DFT results

Q: What does DFT-PBE give for hafnium germanate (P-4m2, #115) (at p = 3 GPa)?
A: The unit-cell edge length a is 3.440 Å, the lattice parameter c is 5.391 Å, the theoretical density is 8.202 g/cc, the nearest-neighbor distance averaged over all atoms is 1.950 Å and the ⟨d_NN⟩ (Ge site, 4-fold coordination) is 1.924 Å.

Q: What does DFT-PBE give for ordered Si0.5Ge0.5 (C2/m, #12)?
A: The shortest center-to-vertex distance in the Si coordination polyhedron is 2.368 Å and the maximum distance from Si to its first-shell neighbors is 2.443 Å.

Q: What does DFT-PBEsol give for Ga5AlP4As2 (P3m1, #156) (uniaxially strained by +1.6% along [11-20])?
A: The m_h* (harmonic average over directions) is 0.180 m_0, the strain-induced change in total energy is 1.880 meV per atom and the uniaxial stress (tension positive) is 1.740 GPa.

Task: estimate the PBE+U result for HgCoAs2O7 (C2/c, #15).
Answer: V/N 15.7 Å³ per atom

Q: What does DFT-r2SCAN give for cubic perovskite YAlO3 (Pm-3m) (remark: doubtful: it includes the strain energy of another functional's geometry)?
A: The E_form is -3.58 eV atom⁻¹.
As measured, YAlO3 (perovskite, Pnma) has a formation enthalpy of -1813.4 kJ/mol (298 K).

Q: What does PBE+D3(BJ) give for TiWS3Se (P3m1, #156) (remark: doubtful)?
A: The density of states N(E) averaged over approximately E_F ± 0.2 eV is 0.185 states/eV per atom.

Q: What does DFT-PBE give for RuCu2Al (R-3m, #166)?
A: The theoretical density is 8.176 g/cc, the nearest-neighbor distance averaged over all atoms is 2.511 Å, the unit-cell edge length a is 4.196 Å, the lattice parameter c is 20.39 Å and the ⟨d_NN⟩ (Ru site, 14-fold coordination) is 2.743 Å.

Q: What does DFT-PBE give for PdAuBi8 (C222)?
A: The density of states N(E) averaged over approximately E_F ± 0.2 eV is 0.581 states/eV per atom.

Task: estimate the DFT-PBEsol result for CoPdNi (P3m1) (-3% biaxial strain in the (11-20) plane).
Answer: density of states N(E) averaged over approximately E_F ± 0.2 eV 1.228 states/eV per atom, ⟨v_F⟩ 2.904 10⁵ m/s, near-E_F spin polarization -73.75 % and maximum site-projected spin moment 1.822 μ_B

Task: estimate the AM05 result for Rb2NiTe2 (Immm, #71) (uniaxially strained by +1% along [010]).
Answer: V/N 33.7 Å³ per atom

Task: estimate the revTPSS result for Si6C5Ge (Cm) (at 12 GPa).
Answer: density of states N(E) averaged over approximately E_F ± 0.4 eV 0.089 states/eV per atom

Task: estimate the DFT (LDA) result for PbBi2SnO6 (R3, #146) (+1% (10-10) biaxial strain) (remark: doubtful: the k-points may have missed a band edge, or a crossing of bands).
Answer: electron band mass 0.91 m_0

Task: estimate the MACE-MPA-0 (machine-learned potential) result for LaGdO2Se (P3m1).
Answer: modulus of rigidity (Hill average) 49.72 GPa, VRH Young's modulus 128.0 GPa, elastic tensor component C11 152.1 GPa, elastic tensor component C12 69.27 GPa, elastic tensor component C13 69.40 GPa and elastic tensor component C33 183.2 GPa

Q: What does PET-MAD-S 1.6 (machine-learned potential) give for B1 lead selenide (+1.6% strain along the [110] axis, no transverse cell relaxation)?
A: The strain-induced change in total energy is 1.745 meV per atom and the uniaxial stress (tension positive) is 1.158 GPa.

Q: What does PET-MAD-S 1.6 (machine-learned potential) give for ordered Cd0.25Hg0.25Zn0.5Te (Cm, #8) (uniaxially strained by +3% along [010])?
A: The V/N is 32.2 Å³ per atom.

Task: estimate the SevenNet-l3i5+D3(BJ) (machine-learned potential) result for W3MoS3Se5 (P3m1) (-3% uniaxial strain along [11-20], other dimensions held).
Answer: strain-induced change in total energy 9.068 meV per atom and uniaxial stress (tension positive) -5.189 GPa

Q: What does GW (G0W0 from PBE) give for MoSSe (P-6m2)?
A: The calculated energy band gap is 1.12 eV.
In the lab, MoSSe (P3m1) shows an optical gap of 1.68 eV (film, 1 layer, photoluminescence).

Task: estimate the DFT-r2SCAN result for sillimanite (Al2SiO5) (Pnma).
Answer: calculated minimum vertical band gap 6.139 eV
In the lab, it shows a band gap of 9.1 eV (single crystal, XPS valence edge plus core-level electron energy loss onset).

Task: estimate the DFT-r2SCAN result for ordered PbSn2S1.5Se1.5 (P2/m, #10) (remark: doubtful: it includes the strain energy of another functional's geometry).
Answer: E_form -0.47 eV atom⁻¹

Task: estimate the GFN1-xTB (tight binding) result for ordered Mo0.25W0.75S2 (Imm2, #44).
Answer: calculated energy band gap 1.42 eV
In the lab, Mo0.25W0.75S2 (alloy, P63/mmc) shows a band gap of 2.27 eV (1 layer, 300 K, scanning tunnelling spectroscopy).

Q: What does MACE-MPA-0+D3(BJ) (machine-learned potential) give for cubic antiperovskite Na3OCl (-2% (001) biaxial strain)?
A: The strain-induced change in total energy is 3.651 meV per atom and the mean biaxial stress (tension positive) is -1.681 GPa.

Task: estimate the DFT-PBEsol result for ordered Sc0.5In0.5N (R-3m, #166).
Answer: electron band mass 0.71 m_0

Task: estimate the PET-OMat-S (machine-learned potential) result for ordered Si1.5Ge0.5C (Pmm2, #25) (+1.6% (010) biaxial strain).
Answer: V/N 13.7 Å³ per atom

Task: estimate the DFT-PBEsol result for La2YAlO6 (P4/mmm, #123).
Answer: V/N 13.2 Å³ per atom